Computed values

According to vdW-DF-C09, O4 Sr1 Zn3 (Pm$\bar{3}$m, #221) has an atomic volume of 11.9 Å³ per atom.

According to r²SCAN, F6 Nb1 V1 (I4/mmm, #139) (ε_[110] = -0.5%, uniaxial) has a magnetization M of 0.00 μ_B/atom.

According to HSE06, I5 K1 Na4 (R$\bar{3}$m, #166) has a calculated E$_{g}$ (direct) of 4.638 eV.

At the WC level, Ag1 Ba1 Si3 (I4mm, #107) shows a calculated bandgap energy of 0.00 eV.

According to LDA, Mg4Sn3GeP8 (P1) (remark: doubtful) has an electron band mass of 0.15 mₑ.

According to SevenNet-0 (machine-learned potential), Ir1 Rh1 Ru1 W1 (Pmmm, #47) has a K$_{0}$ of 292 GPa.

Experiment gives unstrained MoB (I41/amd) a volume of 10.23 Å³/atom (diffraction). According to LAK, β-MoB (Cmcm) (+1% biaxial strain in the (010) plane) has an atomic volume of 10.7 Å³ per atom.

According to r2SCAN+SOC, Co2 Cu2 In2 Ti1 Zr1 (P$\bar{4}$m2, #115) (biaxial ε$_{∥}$ = +1.6%, (110) plane) has a density of states within about 0.2 eV of the Fermi energy of 0.893 states/eV per atom, a strain energy of 3.949 meV atom⁻¹ and a mean in-plane stress σ$_{∥}$ (positive = tensile) of 2.727 GPa.

At the HSE06 level, NiZrF6 (Fm-3m) (+0.75% biaxial strain in the (001) plane) shows a lowest Γ-point phonon frequency excluding acoustic modes (imaginary reported as negative) of 37.44 cm-1.

According to rVV10, S1 Se3 Sn4 Te4 (Cm, #8) has a formation energy from the elements of -0.20 eV per atom.

According to r²SCAN, As1 Mg1 P1 Sn1 (I2$_{1}$2$_{1}$2$_{1}$, #24) has a formation energy from the elements of -0.41 eV per atom.

At the HSE06 level, CaMgC4 (Cmmm) shows a calculated E$_{g}$ (direct) of 3.780 eV.